Calculated properties

When Be₂₄B₄C₁₁ (Imm2) is calculated with r²SCAN+rVV10, the volume per atom is 7 Å³ per atom.

We ran DFT-HSE06 on Cs₃BAsP (Cc) and found that its volume per atom is 39 Å³ per atom.

When LiSbO₃ (R3̄) is calculated with DFT-r2SCAN, the volume per atom is 11 Å³ per atom. Measurements on LiSbO3 (Pnna) find a volume of 10.78 Å³/atom (diffraction).

When AgMnCl₄ (P2₁/c) is calculated with r²SCAN+U+rVV10, the volume per atom is 22 Å³ per atom.

When Ag₃NiSbO₅ (C2/m) is calculated with DFT-r2SCAN, the volume per atom is 13 Å³ per atom.

When PaAg₂ (R3̄m) is calculated with optB86b-vdW, the volume per atom is 20 Å³ per atom.

When Na3LuBr6 (P21/c) is calculated with r²SCAN+rVV10, the volume per atom is 28 Å³ per atom.

We ran DFT-PBE on SrIr₂P₂ (P3₁21) and found that its volume per atom is 19 Å³ per atom.

We ran DFT-r2SCAN on NaGe2MoO6 (P-1) and found that its volume per atom is 12 Å³ per atom.

When K₂TcOF₄ (P4/mmm) is calculated with DFT-HSE06, the volume per atom is 18 Å³ per atom.

We ran DFT-r2SCAN on LiFeGe (Cmcm) (nonmagnetic calculation) and found that its volume per atom is 12 Å³ per atom.

We ran DFT-PBE on Eu₉O₆N₂Cl₂ (R3̄m) and found that its volume per atom is 19 Å³ per atom.